[EAM (force field)] Zr2FeCo2 [Immm]: V/N = 15 Å3/atom
[r2SCAN meta-GGA] Co4NiPt4Cu [Cm], at 3 GPa: V/N = 13 Å3/atom
[r²SCAN+D3(BJ)] C2H6Hg2O6S2 [C2/c], P = 4.5 GPa: V/N = 11 Å3/atom
[MACE-MPA-0+D3(BJ) (machine-learned potential)] S [P21/c], at 6 GPa: V/N = 20 Å3/atom [experiment: S (Fddd) at ambient pressure: volume = 25.52 Å³/atom (diffraction)]